| formula | symmetry | system | method | remark | result | experiment |
|---|---|---|---|---|---|---|
| MgSn2O5 | Cmcm, orthorhombic | - | DD-r2SCANH with spin-orbit coupling | - | calculated band gap Eg 5.01 eV | - |
| Mg5VO6 | C2/m, monoclinic | - | r2SCAN+U | without scattering by spins | lattice thermal conductivity along the a axis at 300 K from the Boltzmann transport equation with r2SCAN+U 32.74 W/m·K; lattice thermal conductivity along the b axis at 300 K (BTE, r2SCAN+U) 28.56 W/m·K; c-axis lattice thermal conductivity at 300 K from the Boltzmann transport equation with r2SCAN+U 32.44 W/m·K; r2SCAN+U Boltzmann-transport lattice thermal conductivity κl along the highest-κ direction at 300 K 33.78 W/m·K; average κL at 300 K without isotope scattering (r2SCAN+U, phonon BTE) 32.44 W/m·K | - |
| Ba3Zn2Sb4 | C2/m | (10-1) surface | r2SCAN+rVV10 | - | E_surf 0.57 J m⁻² | - |
| Lu3Pd4 | R-3 | - | DFT (r2SCAN) | - | magnetic moment 0.00 μB/atom | - |
| LuCu3S3 | R-3, rhombohedral | - | r2SCAN, of the electrons alone, at long wavelengths | - | refractive index 2.945; birefringence magnitude 0.150 | - |
| Ba2Cr2Ti4O13 | C2/m, monoclinic | - | DFT (r2SCAN) | - | ΔEf -3.18 eV per atom | - |
| ZrTaSb | I4/mmm | (001) surface | DFT (r2SCAN) | - | E_surf 1.01 J m⁻² | - |
| NaScHfO4 | Pmc2_1, orthorhombic | - | DFT (r2SCAN) | - | r2SCAN-BTE κl ∥ a at 300 K 9.92 W/m·K; lattice thermal conductivity along the b axis at 300 K (BTE, r2SCAN) 3.04 W/m·K; lattice thermal conductivity κL in the c direction at 300 K from the phonon BTE with the r2SCAN functional 2.86 W/m·K; Λ50 at 300 K (phonon BTE, r2SCAN) 19.0 nm; average lattice thermal conductivity κL at 300 K without isotope scattering (Boltzmann transport equation, r2SCAN) 5.29 W/m·K; Γ_4ph/Γ_total of heat-carrying phonons at 300 K (r2SCAN, BTE) 10.5 % | - |
| Y3MoO6 | R-3, rhombohedral | - | hybrid DFT (HSE06) | - | average volume per atom 14.0 Å³/atom | - |
| BaSi4O9 | P321 | - | hybrid DFT (HSE06) | - | average volume per atom 11.8 Å³/atom | - |
| MgRhBi | F-43m, cubic | - | r2SCAN+rVV10, with independent particles | - | extinction coefficient κ of the film at a wavelength of 193 nm 2.06; refractive index n of the film at 193 nm 2.13; film thickness required to reach an optical density of 3 at 193 nm 51 nm | - |
| TbCu3S3 | R-3, rhombohedral | (11-26) face | DFT (r2SCAN) | - | E_surf 0.54 J m⁻² | - |
| SiSeS | P2_1/c, monoclinic | temperature: 300 | HSE06+D3 | - | c-axis lattice thermal conductivity at 300 K from the Boltzmann transport equation with HSE06 6.30 W/m·K | - |
| SrCaGa4O8 | Imm2, orthorhombic | - | DFT (r2SCAN) | - | ΔEf -2.43 eV per atom | - |
| SrZn2N2 | P-3m1, trigonal | - | hybrid DFT (HSE06) | - | lattice thermal conductivity (LTC) along the highest-LTC direction, HSE06-BTE, 300 K 9.24 W/m·K | - |
| ZrGe2O6 | P-31m | temperature: 300 | Boltzmann equation in the hybrid HSE06 | - | average lattice thermal conductivity at 300 K from the Boltzmann transport equation (HSE06) 16.95 W/m·K; lowest principal lattice thermal conductivity (LTC) at 300 K from an HSE06 phonon BTE calculation 15.54 W/m·K; anisotropy factor κ_lat(max)/κ_lat(min) at T = 300 K from the BTE with the HSE06 hybrid functional 1.14; average phonon linewidth as a percentage of frequency at 300 K from a BTE calculation at the HSE06 level 1.21 %; fractional contribution of the wave-like channel to κph at T = 300 K (BTE, HSE06 force constants) 2.53 % | - |
| yttrium orthovanadate (YVO4) | I4_1/amd, tetragonal | element: O | r2SCAN, harmonic | - | r2SCAN wavenumber of the lowest Γ-point optical phonon (negative when imaginary) 92 cm-1; largest vibrational wavenumber at the Brillouin-zone centre (r2SCAN, LO shift omitted) 914 cm-1; r2SCAN frequency of the softest cell-doubling mode (imaginary shown as negative) 62 cm-1; r²SCAN minimum phonon frequency (negative if imaginary, otherwise set to 0) 0 cm-1; maximum phonon energy ħω_max (r²SCAN) 970 cm-1; r2SCAN phonon frequency averaged over all modes 391 cm-1 | highest zone-centre phonon = 891.1 cm⁻¹ (Raman) |
| Al2GeSe | I-42d, tetragonal | (110) face | DFT (r2SCAN) | - | ionisation energy 5.19 eV | - |
| In2SeS2 | I41md | - | r2SCAN+rVV10 | - | bulk modulus B0 21 GPa | - |
| BaIn2Ge2 | P-3m1, trigonal | - | r2SCAN, for the best-conducting or the mean polarisation | above a zero of ε1 at 0.50 eV that is too damped to count | lowest plasmon excitation energy (polarization-averaged or polarized along the best-conducting direction) 11.86 eV | - |
| Cs2PbO3 | Cmcm, orthorhombic | - | DFT (r2SCAN) | - | average volume per atom 22.6 Å³/atom | - |
| beta-lithium phosphate | - | (230) face | r2SCAN+rVV10 | - | E_surf 0.72 J m⁻² | - |
| Cd2Zn2TeS3 | C2 | (101) surface | r2SCAN+rVV10 | - | E_surf 0.52 J m⁻² | - |
| RbAu3Ga2 | Pnma, orthorhombic | (310) face | DFT (r2SCAN) | - | work function Φ 3.62 eV | - |